Calculated properties

At the PBEsol level, ordered Ta0.5Nb0.5Al3 (C2/m) (+0.8% uniaxial strain along [001]) shows a V/N of 15.7 A^3/atom.
According to PBE+D3, InGaZnO4 (indium gallium zinc oxide) (R3m) (+1.6% biaxial strain in the (0001) plane) has a CBM effective mass of 0.18 m_e. In experiments on unstrained InGaZnO4 (amorphous), the electron mass is 0.34 m_e.
At the PBE+D3(BJ) level, rhombohedral SbI3 (+2% biaxial strain in the (0001) plane) shows a V/N of 41.4 A^3/atom. In the lab, unstrained SbI3 (R-3) shows a volume of 42.20 Å³/atom (diffraction).
At the PBE level, InGa2AlO6 (indium gallium aluminum oxide) (R3) (+1.5% biaxial strain in the (0001) plane) shows a CBM effective mass of 0.22 m_e.
At the SCAN level, Sr2PbZrO6 (Fm-3m) shows a CBM effective mass of 0.37 m_e.
According to PBEsol, W3MoSi8 (C2/m) (at 2.5 GPa) has a V/N of 13.2 A^3/atom.
At the PBEsol level, Bi4P2Te5Se (P3m1) (-2% biaxial strain in the (10-10) plane) shows a strain-induced change in total energy of 6.222 meV per atom and a mean in-plane stress (negative in compression) of -1.773 GPa.
At the MACE-MPA-0 (machine-learned potential) level, ordered W0.5Mo0.5N (P-3m1) (+2.4% biaxial strain in the (10-10) plane) shows a V/N of 10.3 A^3/atom.
At the TPSS level, Al3P2As (P3m1) (-0.5% uniaxial strain along [0001]) shows a V/N of 21.5 A^3/atom.
At the TPSS level, Se (C2/m) (at 1 GPa) (remark: doubtful) shows a density of states N(E) averaged over approximately E_F ± 0.2 eV of 0.139 states/eV per atom.
At the PBEsol level, K2Ca2AsBi (P4mm) shows a minimum optical phonon frequency ω_min at the Γ point (imaginary modes negative) of 43.80 1/cm.
According to r2SCAN, SiWO5 (I4mm) has a calculated E_g^dir of 1.985 eV.
According to PBEsol, ScFe6Ge6 (scandium iron germanide) (P6/mmm) (spins alternating (0001) planes) has a density of states N(E) averaged over approximately E_F ± 0.4 eV of 0.734 states/eV per atom and a maximum atom-resolved spin moment of 1.916 μB. Experimentally, ScFe6Ge6 (P6/mmm) has an ordered moment of 1.52 μB (for Fe, 2 K, powder neutron diffraction).
At the rigid-ion Morse (force field) level, theta-Al2O3 shows a G_VRH of 94.02 GPa, a VRH Young's modulus of 246.7 GPa, a Voigt-Reuss-Hill Poisson ratio ν_VRH of 0.312, a longitudinal sound speed in the polycrystalline material of 9.521 km/s, a polycrystalline shear wave velocity of 4.980 km/s and a Debye temperature Θ_D from the average sound velocity of 799.4 K. When Al2O3 (R-3c) is measured, the transverse speed of sound is 6.35 km/s (Voigt-Reuss-Hill average of measured elastic constants). When Al2O3 (phase not stated) is measured, the shear modulus is 155 GPa (300 K), the Poisson's ratio is 0.22 (ceramic, 99% Al2O3) and the Debye temperature is 1045 K. When Al2O3 (sapphire, R-3c) is measured, the longitudinal speed of sound is 10.86 km/s. When Al2O3 (α, R-3c) is measured, the Young's modulus is 380 GPa.
At the PBE level, intermetallic CuRu (Pm-3m) shows a V/N of 13.0 A^3/atom.
At the PBEsol level, Re3O4 (rhenium oxide) (R-3m) (at 3 GPa) shows a V/N of 10.2 A^3/atom.
According to LDA, ZrWN2 (zirconium tungsten nitride) (Pmm2) (on the lattice of VWN2) has a density of states N(E) averaged over approximately E_F ± 0.2 eV of 0.083 states/eV per atom.
According to MACE-MPA-0 (machine-learned potential), Pt2Ni2SiGe3 (Pm) (remark: without LO-TO splitting) has a maximum zone-center phonon frequency (no LO-TO splitting) of 363 1/cm.
According to rigid-ion Morse (force field), ordered Mg0.2Zn0.8O (Cm) (-0.5% biaxial strain in the (100) plane) has a V/N of 11.7 A^3/atom.
At the PBEsol level, rock-salt SnSb shows a density of states N(E) averaged over approximately E_F ± 0.2 eV of 0.454 states/eV per atom and a mean Fermi velocity ⟨v_F⟩ of 13.33 10⁵ m/s.
According to PBEsol, Na2NiF6 (sodium nickel fluoride) (Fm-3m) (remark: doubtful) has a m_h* (harmonic average over directions) of 4.572 m_e.
According to HSE06@PBE, ordered Cd0.75Zn0.25S (P3m1) (+2.4% biaxial strain in the (0001) plane) has a calculated bandgap of 2.38 eV.
According to PET-OMat-S+D3(BJ) (machine-learned potential), Sn3GeSi2N8 (Pm) (-0.75% biaxial strain in the (010) plane) has a strain-induced change in total energy of 1.139 meV per atom and a mean in-plane stress (negative in compression) of -2.037 GPa.
At the LDA level, Ti5SiC6 (P31m) shows a formation energy of -0.45 eV atom⁻¹.
According to PET-OMat-S (machine-learned potential), wurtzite ZnS (P63mc) (-2.4% biaxial strain in the (0001) plane) has a V/N of 19.5 A^3/atom. In the lab, unstrained ZnS (P63mc) shows a volume of 19.81 Å³/atom (diffraction).
At the PBEsol level, intermetallic Ta2MoLi (Fm-3m) (on the lattice of Ta2MoZn) (remark: doubtful) shows a mean Fermi velocity ⟨v_F⟩ of 3.639 10⁵ m/s.
According to PET-MAD-S 1.6 (machine-learned potential), YAlN2 (yttrium aluminum nitride) (R-3m) has an incompressibility of 187 GPa.
According to MACE-MPA-0 (machine-learned potential), SnPb3Ge4 (tin lead germanide) (P-43m) has a longitudinal sound speed in the polycrystalline material of 2.678 km/s, a polycrystalline shear wave velocity of 1.363 km/s and a Debye temperature Θ_D from the average sound velocity of 144.3 K.
According to PET-OMAD-S (machine-learned potential), CsCl-type LiHg (Pm-3m) has an incompressibility of 38 GPa.
According to AM05+SOC, B1 ScN has a density of states N(E) averaged over approximately E_F ± 0.2 eV of 0.026 states/eV per atom.
According to PBE, rutile-type MgF2 (remark: without LO-TO splitting) has a maximum zone-center phonon frequency (no LO-TO splitting) of 488 1/cm. Experimentally, it has a highest zone-centre phonon of 515 cm⁻¹ (polarized Raman scattering at room temperature).
At the PBE level, L12-ordered Fe3Pd (no spin) shows a density of states N(E) averaged over approximately E_F ± 0.4 eV of 1.998 states/eV per atom and an energy relative to the ferromagnetically initialized state of 364.0 meV per Fe atom.